r2SCAN predicts that a substitutional Au impurity at the Zn site in Ge1 Mg1 O4 Zn1 (Imma) (1 of 4 replaced) has an a-axis lattice constant of 5.832 Å, a cell parameter along the b axis of 5.924 Å, a c lattice constant of 8.547 Å, an average distance from the dopant site to its 6 nearest neighbors of 2.267 Å and a relative change in volume per atom of 3.433 %.
r2SCAN gives Sb substituting for Sn (next to 3 S and 3 Se) in Sn4S5Se3 (R3m) (12.5% Sb) an a-axis lattice constant of 7.497 Å, a c lattice constant of 18.57 Å, an average distance from the dopant site to its 6 nearest neighbors of 2.697 Å and a relative change in volume per atom of 0.345 %.
Experiment gives Ag (P63/mmc) a = 2.93, c = 4.79 Å (diffraction). Experiment gives Ag (Fm-3m) a density of 10.5 g/cm³ (pure). PBEsol gives 2H-Ag an a-axis lattice constant of 2.869 Å, a c lattice constant of 4.685 Å, a crystallographic density Dx of 10.73 g/cm^3, an average nearest-neighbor distance of 2.869 Å and a minimum nearest-neighbour distance of 2.869 Å.
PBEsol gives Ge2 Ni1 Pd1 (P2₁/m) an a-axis lattice constant of 5.559 Å, a cell parameter along the b axis of 3.484 Å, a c lattice constant of 5.984 Å, a crystallographic density Dx of 8.894 g/cm^3, an average nearest-neighbor distance of 2.387 Å and a lattice angle β of the conventional cell of 90.33 °.
LDA predicts that N2 Ti1 Zr1 (R-3m) has an a-axis lattice constant of 3.085 Å and a c lattice constant of 15.06 Å.
r2SCAN predicts that Al substituting for Cd (next to 3 Se and 1 Te) in Cd4SSeTe2 (R3m) (1 in 16) has an a-axis lattice constant of 4.440 Å, a c lattice constant of 43.40 Å, an average distance from the dopant site to its 4 nearest neighbors of 2.526 Å and a relative change in volume per atom of -0.524 %.
In experiments on MgCuAl2 (Cmcm), a = 4.012, b = 9.265, c = 7.124 Å (diffraction, on the paper's own axes). r2SCAN gives MgCuAl2 (Cmcm) an a-axis lattice constant of 3.994 Å, a cell parameter along the b axis of 9.218 Å, a c lattice constant of 7.028 Å, a crystallographic density Dx of 3.640 g/cm^3, an average nearest-neighbor distance of 2.519 Å and a minimum nearest-neighbour distance of 2.484 Å.
Experiment gives F6 Li1 Nb1 (R-3) a = 5.318, c = 13.586 Å (299 K, synchrotron powder XRD). PBEsol gives F6 Li1 Nb1 (R-3) (remark: doubtful) an a-axis lattice constant of 5.503 Å.
r2SCAN gives Pt3 Th1 (P6₃/mmc) an a-axis lattice constant of 5.889 Å, a c lattice constant of 5.018 Å, a crystallographic density Dx of 18.01 g/cm^3, an average nearest-neighbor distance of 2.856 Å and an average nearest-neighbor distance around Pt (CN = 12) of 2.982 Å.
PBEsol predicts that a substitutional Ti impurity at the Cr site (next to 1 C) in C1 Cr2 N1 Nb2 (P4mm) (1 of 8 replaced) has an a-axis lattice constant of 3.055 Å, a c lattice constant of 7.232 Å, a mean dopant–nearest-neighbour distance of 2.113 Å and a relative change in volume per atom of 1.428 %.
PBE predicts that Hf1 N6 W5 (P-31m) has an a-axis lattice constant of 4.990 Å, a c lattice constant of 5.820 Å, a crystallographic density Dx of 15.63 g/cm^3, an average nearest-neighbor distance of 2.199 Å and a minimum nearest-neighbour distance of 2.187 Å.
Experiment gives B2 Re1 Ti2 (P4/mbm) a = 5.898, c = 3.189 Å (diffraction). PBEsol gives B2 Re1 Ti2 (P4/mbm) an a-axis lattice constant of 5.899 Å and a c lattice constant of 3.144 Å.